How well do first-principles methods describe Cd(C4H4N2)(SCN)2 (P21/m)?

Volume. In the lab it is 14.26 Å³/atom (293 K, diffraction). Calculations give 13.77 Å³/atom with r2SCAN+D4 and 13.51 Å³/atom with r2SCAN+rVV10.